Computed values

Crystal  Space group  Case  Method  Remark  Result  experiment
rock salt zirconium monocarbide  -  8 GPa  PET-OMAD-S (machine-learned potential)  -  incompressibility 237 GPa  ZrC (NaCl type (B1), Fm-3m) at ambient pressure: bulk modulus 214.2 GPa (298 K, porous sample, density 6.118 g/cm3)
Sr2ZnN2  No. 139  -  PBEsol  -  density ρ 4.827 g/cc; mean NN distance 2.097 Å; a 3.817 Å; unit cell dimension c 12.69 Å; avg. NN distance at the Sr site (5 neighbors) 2.667 Å  a = 3.857, c = 12.935 Å (diffraction)
ordered AlSb0.5P0.5  No. 166  -  PET-OMAD-S (machine-learned potential)  -  isotropic shear modulus μ (Hill approximation) 34.90 GPa; VRH-averaged elastic modulus E 91.36 GPa; elastic stiffness constant C11 129.2 GPa; elastic stiffness constant C12 54.62 GPa; elastic stiffness constant C13 57.64 GPa; elastic stiffness constant C33 119.9 GPa  -
barium triselenide (BaSe3)  No. 113  -  LDA  -  CBM effective mass 0.34 m_e  -
hexagonal close-packed zinc  -  (0001) in-plane biaxial strain of +2.4%  r²SCAN  doubtful: the average over energy may be far from the value at the Fermi level itself, and can even change the other way  mean density of states in a window of roughly ±0.2 eV centred on E_F 0.211 states/eV per atom  -
titanium monophosphide (TiP)  No. 194  -  MACE-MPA-0 (machine-learned potential)  -  V/N 15.3 Å³ per atom  -
wurtzite zinc(II) oxide  No. 186  (0001) in-plane biaxial strain of +1.5%  Tersoff (force field)  -  V/N 12.0 Å³ per atom  unstrained ZnO (P63mc): volume 11.80 Å³/atom (diffraction)
zinc silicon nitride (ZnSiN2)  No. 166  (0001) in-plane biaxial strain of -1.6%  PBEsol  -  elastic stiffness constant C13 115.8 GPa; elastic stiffness constant C33 542.9 GPa; elastic stiffness constant C44 67.98 GPa; E_strained − E_unstrained 9.810 meV/atom; average of the two in-plane principal stresses (tension taken as positive) -10.92 GPa; Poisson's ratio (Hill) 0.289  -
gamma-titanium aluminide  -  superlattice with 1/1 periodicity  PBEsol  -  phonon contribution to the basal-plane electrical resistivity at room temperature 16.64 μΩ·cm; electron mean free path λ (300 K) 5.135 nm  TiAl (phase not stated): resistivity 48.5 μΩ cm (fused sample)
LaIrSi3  No. 107  (001) in-plane biaxial strain of -2%  PBE  -  computed band-gap energy 0.00 eV  unstrained LaIrSi3 (I4mm): band gap 0 eV (a metal, no gap)
defect chalcopyrite ZnGa2S4  I-4  -  r²SCAN  -  CBM effective mass 0.25 m_e  -
calcium cyanamide (CaCN2)  No. 166  -  GW (G0W0 from PBEsol)  -  computed band-gap energy 5.47 eV  -
K3AgCl4  No. 221  -  PBEsol  -  isotropic shear modulus μ (Hill approximation) 10.78 GPa; VRH-averaged elastic modulus E 28.15 GPa; frequency of the highest optical mode at Γ in the computed cell 195.5 cm^-1; Poisson's ratio (Hill) 0.306; longitudinal acoustic velocity (polycrystalline average) 3.715 km s⁻¹; polycrystalline transverse sound velocity 1.966 km s⁻¹  -
alpha-tantalum hemicarbide  No. 164  -  r²SCAN  -  electron-phonon resistivity at 300 K 14.1 μΩ·cm  resistivity 49 μΩ cm (293 K)
Zr2VB6  No. 166  -  PBEsol  -  mean density of states in a window of roughly ±0.4 eV centred on E_F 0.265 states/eV per atom; isotropic shear modulus μ (Hill approximation) 226.5 GPa; VRH-averaged elastic modulus E 525.4 GPa; frequency of the highest optical mode at Γ in the computed cell 851.4 cm^-1; E_mix (ref. ZrB2 and VB2, both P6/mmm) 87.04 meV/atom; Poisson's ratio (Hill) 0.160  -
B1 lanthanum monosulfide  -  (001) in-plane biaxial strain of -0.8%  r²SCAN  without LO-TO splitting  maximum zone-center phonon frequency (no LO-TO splitting) 269 cm^-1  -